Computed values

| formula | symmetry | system | theory | result | lab value |
|---|---|---|---|---|---|
| Sc₂NbMoC₄ | No. 166 | - | DFT-r2SCAN | average volume per atom 11.4 Å^3/atom | - |
| rhombohedral ZnIn₂S₄ | No. 160 | - | an optimally tuned hybrid with spin-orbit coupling | calculated energy band gap 1.52 eV | band gap 2.86 eV (single crystal, optical absorption at room temperature) |
| SrTl₃ | No. 225 | - | DFT-PBEsol | heat of formation -0.28 eV atom⁻¹ | - |
| ScCuZnAl | No. 216 | - | DFT-r2SCAN | net magnetic moment μ 0.00 μB per atom | - |
| triclinic hilgardite (Ca₂B₅O₉Cl·H₂O) | No. 1 | - | DFT-HSE06 | calculated energy band gap 6.92 eV | - |
| PbHgSeCl₂ | No. 63 | - | DFT-HSE06 | calculated energy band gap 2.38 eV | - |
| RbBr₂ | No. 12 | - | r2SCAN, of the electrons alone, at long wavelengths | birefringence magnitude 0.564; RI 1.845 | - |
| Ba₄Bi₃Po₅ | No. 164 | - | r2SCAN+rVV10 | net magnetic moment μ 0.00 μB per atom | - |
| Sr₃O₂(O₂) | No. 44 | - | DFT-r2SCAN | net magnetic moment μ 0.00 μB per atom | - |
| Bi₂SnSe₄ | No. 12 | - | derived from perturbation theory for the dielectric response (r2SCAN) | largest principal refractive index 4.60; average Born effective charge of Bi 5.97 e | - |
| NaScTe2 | R-3m | temperature: 600, bands: hse06, carriers: electrons, doping: 19 | r2SCAN's bands fitted to HSE06's (with spin-orbit coupling) | E_g used (HSE06+SOC) 1.08 eV | - |
| KCuTe₂ | No. 127 | - | r2SCAN+rVV10 | net magnetic moment μ 0.00 μB per atom | - |